{"formula": "tetragonal SrCuPF", "sg": "P4/nmm", "xc": "DFT (r2SCAN)", "remark": "without LO-TO splitting", "highest phonon wavenumber at q = 0 (without LO–TO splitting) [1/cm]": 314}
{"formula": "trigonal InMnGaF₆", "sg": "P312", "case": "ε_biax = +3% in the (0001) plane, all other strains zero", "xc": "DFT (r2SCAN)", "remark": "without LO-TO splitting", "highest phonon wavenumber at q = 0 (without LO–TO splitting) [1/cm]": 494}
{"formula": "rhombohedral Ti₃SeS₅", "sg": "R3", "xc": "rVV10", "remark": "without LO-TO splitting", "highest phonon wavenumber at q = 0 (without LO–TO splitting) [1/cm]": 342}
{"formula": "orthorhombic ordered CdS₀.₇₅Se₀.₂₅", "sg": "Amm2", "xc": "DFT (PBEsol)", "remark": "without LO-TO splitting", "highest phonon wavenumber at q = 0 (without LO–TO splitting) [1/cm]": 287}
{"formula": "Ta2CO", "sg": "P3m1", "xc": "HSE03", "remark": "without LO-TO splitting", "highest phonon wavenumber at q = 0 (without LO–TO splitting) [1/cm]": 720}
{"formula": "rhombohedral ScAlCO", "sg": "R3̄m", "xc": "MACE-MPA-0 (machine-learned potential)", "remark": "without LO-TO splitting", "highest phonon wavenumber at q = 0 (without LO–TO splitting) [1/cm]": 641}
{"formula": "RuRh5", "sg": "Cmmm", "xc": "MACE-MPA-0 (machine-learned potential)", "remark": "without LO-TO splitting", "highest phonon wavenumber at q = 0 (without LO–TO splitting) [1/cm]": 197}
{"formula": "trigonal Sc₂O", "sg": "P3̄m1", "xc": "hybrid DFT (HSE06)", "remark": "without LO-TO splitting", "highest phonon wavenumber at q = 0 (without LO–TO splitting) [1/cm]": 401}
{"formula": "orthorhombic ordered SrSe₀.₈Te₀.₂", "sg": "Immm", "case": "in the unit cell of Ba₅Se₄Te", "xc": "hybrid DFT (HSE06)", "remark": "without LO-TO splitting", "highest phonon wavenumber at q = 0 (without LO–TO splitting) [1/cm]": 150}
{"formula": "tetragonal Ag₂CuAsTe₄", "sg": "I4̄", "case": "ε_biax = +2% in the (110) plane, all other strains zero", "xc": "PET-OMAD-S (machine-learned potential)", "remark": "without LO-TO splitting", "highest phonon wavenumber at q = 0 (without LO–TO splitting) [1/cm]": 183}
{"formula": "tetragonal BaAu₂Ga₂", "sg": "I4/mmm", "case": "+0.75% [001] uniaxial strain", "xc": "PET-OMat-S (machine-learned potential)", "remark": "without LO-TO splitting", "highest phonon wavenumber at q = 0 (without LO–TO splitting) [1/cm]": 147}
{"formula": "trigonal Hf₂SnS₂Se₄", "sg": "P3m1", "case": "-2% [112̄0] uniaxial strain", "xc": "r2SCAN+D3(BJ)", "remark": "without LO-TO splitting", "highest phonon wavenumber at q = 0 (without LO–TO splitting) [1/cm]": 337}
{"formula": "orthorhombic Rb₄AuI₃", "sg": "Cmmm", "case": "at p = 6 GPa", "xc": "r2SCAN+D4", "remark": "without LO-TO splitting", "highest phonon wavenumber at q = 0 (without LO–TO splitting) [1/cm]": 155}
{"formula": "tetragonal LuHfTaO₆", "sg": "P4₂nm", "xc": "r2SCAN+D3(BJ)-ATM", "remark": "without LO-TO splitting", "highest phonon wavenumber at q = 0 (without LO–TO splitting) [1/cm]": 833}
{"formula": "tetragonal ordered In₀.₂₅Ga₀.₂₅Al₀.₅Sb", "sg": "I4̄", "xc": "DFT (PBEsol)", "remark": "without LO-TO splitting", "highest phonon wavenumber at q = 0 (without LO–TO splitting) [1/cm]": 318}
{"formula": "monoclinic InSbS₄", "sg": "P2/m", "case": "-0.5% [010] uniaxial strain", "xc": "rVV10", "remark": "without LO-TO splitting", "highest phonon wavenumber at q = 0 (without LO–TO splitting) [1/cm]": 311}
{"formula": "tetragonal Zn₂SiO₄", "sg": "I4̄2m", "xc": "PET-OMat-S (machine-learned potential)", "remark": "without LO-TO splitting", "highest phonon wavenumber at q = 0 (without LO–TO splitting) [1/cm]": 867}
{"formula": "tetragonal TaP", "sg": "I4₁md", "case": "-2.4% [110] uniaxial strain", "xc": "PET-MAD-S 1.6+D3(BJ) (machine-learned potential)", "remark": "without LO-TO splitting", "highest phonon wavenumber at q = 0 (without LO–TO splitting) [1/cm]": 410, "experiment": "unstrained TaP (I41md): highest zone-centre phonon = 411 cm⁻¹ (single crystal, Raman at room temperature)"}
{"formula": "Pb4MgTeSe4", "sg": "I4/m", "xc": "DFT (PBEsol)", "remark": "without LO-TO splitting", "highest phonon wavenumber at q = 0 (without LO–TO splitting) [1/cm]": 165}
{"formula": "anti-ThCr2Si2-type La₂BiO₂", "xc": "HSE12s", "remark": "without LO-TO splitting", "highest phonon wavenumber at q = 0 (without LO–TO splitting) [1/cm]": 448}
{"formula": "2H-AgAlO₂", "case": "ε_biax = +1.5% in the (112̄0) plane, all other strains zero", "xc": "DFT (r2SCAN)", "remark": "without LO-TO splitting", "highest phonon wavenumber at q = 0 (without LO–TO splitting) [1/cm]": 781, "experiment": "unstrained AgAlO2 (3-layer polytype, R-3m): highest zone-centre phonon = 711 cm⁻¹ (powder, Raman)"}
{"formula": "ScCo4Zn", "sg": "F-43m", "xc": "hybrid DFT (HSE06)", "remark": "without LO-TO splitting", "highest phonon wavenumber at q = 0 (without LO–TO splitting) [1/cm]": 350}
{"formula": "hexagonal Nb₆RuAlC₄", "sg": "P6̄m2", "xc": "DFT (PBEsol)", "remark": "without LO-TO splitting", "highest phonon wavenumber at q = 0 (without LO–TO splitting) [1/cm]": 631}
{"formula": "tetragonal WRh₄", "sg": "I4/m", "case": "in the unit cell of CrRh₄", "xc": "DFT (PBEsol)", "remark": "without LO-TO splitting", "highest phonon wavenumber at q = 0 (without LO–TO splitting) [1/cm]": 256}